DFT results

formula & symmetry & system & measured & theory & remark & result \\
\hline
Nb3HfO8 & Imm2 & - & - & r2SCAN meta-GGA & - & density of states within about 0.4 eV of the Fermi level 0.257 states/eV per atom; energy relative to the Cmmm order -49.26 meV/atom \\
GaSb & F-43m & on the lattice of GaBi & unstrained GaSb (sphalerite, F-43m): band gap 0.72 eV (at Γ) & HSE06 hybrid DFT & - & computed band gap 0.00 eV \\
Li2AuCl3 & P-3m1 & - & - & DFT (PBEsol) & without LO-TO splitting & highest zone-center phonon 374 cm-1 \\
VPO5 & C2/m & +1.5% shear strain between [010] and [100] & - & GLLB-SC & - & computed band gap 3.26 eV \\
Mo5S4Se6 & P-3m1 & - & - & DFT-LDA & - & density of states within about 0.4 eV of the Fermi level 0.430 states/eV per atom \\
In$_2$S$_2$Te & I4/mmm & - & - & r2SCAN meta-GGA & - & volume 23.9 Å³/atom \\
cubic perovskite SnPbO$_3$ & Pm$\bar{3}$m & P = 4 GPa, initial structure Pm-3m & SnPbO3 (Fd-3m) at ambient pressure: band gap 2.8 eV (powder, UV-vis diffuse reflectance) & GW (G0W0@PBE) & - & computed band gap 3.07 eV \\
Li$_4$RbCsCl$_6$ & C2/m & - & - & HSE06@PBE & - & computed smallest direct gap 6.420 eV \\
Ge2Sn3Si3 & R3m & at 1.5 GPa & - & MACE-MPA-0 (machine-learned potential) & - & volume 25.7 Å³/atom \\
FeSi-type AlPt & - & - & - & TPSS & - & density of states within about 0.2 eV of the Fermi level 0.220 states/eV per atom \\
Ga$_3$PAs$_2$ & P3m1 & at p = 4 GPa & - & GLLB-SC & - & hole mass (harmonic mean over directions) 0.196 m_e \\
BiSbSeTe$_2$ & - & nanosheet, +2% equibiaxial in-plane strain & - & rVV10 & doubtful & electron affinity 5.02 eV \\